{"compound": "BN", "space_group": "F-43m", "method": "DFT-PBE", "remark": "without LO-TO splitting", "top optical phonon [cm-1]": 1026, "measured": "highest zone-centre phonon 1055 cm⁻¹ (zinc blende, UV Raman)"}
{"compound": "BaSrSbCl", "space_group": "P4/mmm", "method": "DFT-PBEsol", "volume [Å³/atom]": 35.4}
{"compound": "PdNiSi₂", "space_group": "Pmc2₁", "method": "DFT-r2SCAN", "density of states within about 0.2 eV of the Fermi level [states/eV per atom]": 0.268}
{"compound": "SrSnO2", "space_group": "P4mm", "method": "rev-vdW-DF2", "mean electron mass [m_e]": 0.39}
{"compound": "InGaSbAs", "space_group": "Pmm2", "method": "DFT-PBE", "shear modulus (Hill average) [GPa]": 26.00, "Young's modulus (Hill average) [GPa]": 65.59, "Poisson's ratio (Hill average)": 0.261, "Vickers hardness (empirical estimate) [GPa]": 3.926, "longitudinal speed of sound in a polycrystal [km/s]": 3.895, "transverse speed of sound in a polycrystal [km/s]": 2.214}
{"compound": "MoSe2", "system": "sheet, on the lattice of MoS2", "method": "DFT-PBEsol", "electron affinity [eV]": 3.82}
{"compound": "Ru₁₁Mo", "space_group": "Pmm2", "method": "DFT-PBE", "longest distance from Ru to its first shell of neighbours [Å]": 2.758}
{"compound": "GeInSbS₄", "space_group": "R3m", "method": "DFT-HSE06", "remark": "doubtful: the step to a band edge, which was taken from another method's bands, may not hold here", "calculated smallest direct gap [eV]": 0.272}
{"compound": "NbSn₃S₈", "system": "two-dimensional structure, -0.5% equibiaxial in-plane strain", "method": "DFT-PBE", "calculated band gap [eV]": 0.00}
{"compound": "Pb3HfTi2O9", "space_group": "P4/mmm", "method": "MACE-MPA-0 (machine-learned potential)", "volume [Å³/atom]": 13.2}
{"compound": "IrCoSi₂", "space_group": "P2₁", "system": "+2.4% (001) biaxial strain", "method": "DFT-PBEsol", "energy relative to the unstrained cell [meV/atom]": 13.02, "mean in-plane stress, positive in tension [GPa]": 7.088}
{"compound": "NaNbO₃", "space_group": "R3m", "method": "DFT-PBEsol", "lattice constant a [Å]": 5.567, "lattice constant c [Å]": 6.884, "density [g/cm³]": 4.419, "mean distance to the nearest neighbour [Å]": 2.004, "shortest distance from Na to its first shell of neighbours [Å]": 2.524, "longest distance from Na to its first shell of neighbours [Å]": 2.524, "measured": "NaNbO3 (orthorhombic, Pbcm): density 4.55 g/cm³"}
{"compound": "ordered Cd₀.₈Hg₀.₂S", "space_group": "Cm", "method": "HSE06@PBE", "calculated smallest direct gap [eV]": 1.647}
{"compound": "orthorhombic LaTaO₄", "method": "DFT-PBEsol", "density [g/cm³]": 7.872, "mean distance to the nearest neighbour [Å]": 2.020, "lattice constant a [Å]": 3.945, "lattice constant b [Å]": 14.65, "lattice constant c [Å]": 5.603, "mean distance from the La site to its 7 nearest neighbours [Å]": 2.515, "measured": "a = 3.948, b = 14.688, c = 5.679 Å (diffraction, on the paper's own axes)"}
{"compound": "TiVO4", "space_group": "Pnc2", "system": "-3.6% biaxial strain in the (100) plane", "method": "DFT-PBEsol", "longest distance from V to its first shell of neighbours [Å]": 1.932, "strain normal to the (100) plane [%]": 3.198}
{"compound": "Al₄Te₂SeS", "system": "two-dimensional structure", "method": "DFT-PBEsol", "energy of formation [eV/atom]": -0.47}
{"compound": "PbGe5C2", "space_group": "P3m1", "system": "at 1.5 GPa", "method": "GFN1-xTB (tight binding)", "volume [Å³/atom]": 18.7}
{"compound": "wurtzite AlSb", "space_group": "P6₃mc", "method": "DFT (LDA)", "shear modulus (Hill average) [GPa]": 29.69, "Young's modulus (Hill average) [GPa]": 75.90, "elastic constant C11 [GPa]": 101.0, "elastic constant C12 [GPa]": 39.61, "elastic constant C13 [GPa]": 28.74, "measured": "AlSb (zincblende, F-43m): shear modulus 31.1 GPa (isotropic polycrystal average), Young's modulus 79.4 GPa (isotropic polycrystal average)"}
{"compound": "CoNiCu", "space_group": "Imm2", "system": "+3.6% shear deformation between [010] and [100]", "method": "DFT-PBEsol", "net moment [μB/atom]": 0.75}
{"compound": "CdZn₃Se₂Te₂", "space_group": "Pm", "method": "DFT-r2SCAN", "energy of formation [eV/atom]": -0.66}
{"compound": "SrSbSe2Br", "system": "sheet", "method": "DFT-r2SCAN", "work function [eV]": 4.68}
{"compound": "BiFeO₃", "space_group": "P4mm", "system": "+0.8% (001) biaxial strain", "method": "mBJ", "net moment [μB/atom]": 0.00, "measured": "BiFeO3 (perovskite): saturation moment per atom 0.01 μB (in a saturating field, 5 K, weak ferromagnetism of canted antiferromagnet, epitaxial film, SQUID magnetometry)"}
{"compound": "NbSSe", "system": "sheet", "method": "DFT-PBEsol", "remark": "doubtful", "work function [eV]": 4.92}
{"compound": "SrBaRu₂O₆", "space_group": "Fm3̄m", "method": "DFT-PBEsol", "remark": "doubtful", "net moment [μB/atom]": 0.34}
{"compound": "Zr₄Al₂CN", "space_group": "P3̄m1", "system": "-1.5% uniaxial deformation along [112̄0]", "method": "DFT-PBEsol", "mean transverse strain [%]": 0.349}
{"compound": "chalcopyrite CdGeAs₂", "method": "PET-OMat-S (machine-learned potential)", "lowest optical phonon at the zone centre (negative if imaginary) [cm⁻¹]": 39.38}
{"compound": "GaP", "system": "fixed GaAs cell", "method": "HSEsol", "calculated band gap [eV]": 1.72, "measured": "GaP (F-43m): band gap 2.25 eV (p-type)"}
{"compound": "GaAlCO", "space_group": "P3m1", "system": "pressure: 10 GPa", "method": "RPBE", "calculated band gap [eV]": 0.00}
{"compound": "CuSn₃O₄", "space_group": "Fmm2", "method": "PBE+D3(BJ)", "lattice constant a [Å]": 7.622, "lattice constant b [Å]": 7.670, "lattice constant c [Å]": 9.310, "density [g/cm³]": 5.903, "mean distance to the nearest neighbour [Å]": 2.061, "shortest distance from Cu to its first shell of neighbours [Å]": 1.952}
{"compound": "SnPbSi₆", "space_group": "P4̄2m", "method": "SCAN", "energy of formation [eV/atom]": 0.20}
{"compound": "YAlN2", "space_group": "P-3m1", "method": "DFT-PBEsol", "density [g/cm³]": 5.285, "mean distance to the nearest neighbour [Å]": 2.228, "lattice constant a [Å]": 3.175, "lattice constant c [Å]": 15.54, "mean distance from the Al site to its 6 nearest neighbours [Å]": 2.155}
{"compound": "CaMg2Sb2", "space_group": "P-3m1", "method": "PW91", "volume [Å³/atom]": 29.1, "measured": "volume 28.51 Å³/atom (diffraction)"}